Simulation summary

- Cr₂V₅Ti (space group I4/mmm): DFT (LDA) atomic volume 12.4 Å^3/atom
- Pd₂La₂O₇ (space group Fd3̄m): DFT-r2SCAN atomic volume 13.2 Å^3/atom
- ordered Cs₂Mg₀.₅Cd₀.₅Ge (space group C2/m): DFT-r2SCAN atomic volume 42.1 Å^3/atom
- C₂₀H₁₀N₂ (space group P1̄), pressure: 4 GPa: HSE06+D3 (remark: doubtful: the cell isn't fully relaxed) atomic volume 8.6 Å^3/atom; vs measured: C20H10N2 (P-1) at ambient pressure: volume 10.24 Å³/atom (100 K, diffraction)